C5H6OS2 (P21/c): theory against experiment

Volume: calculated: r2SCAN+rVV10 10.82 Å³/atom | lab: 11.41 Å³/atom (100 K, diffraction)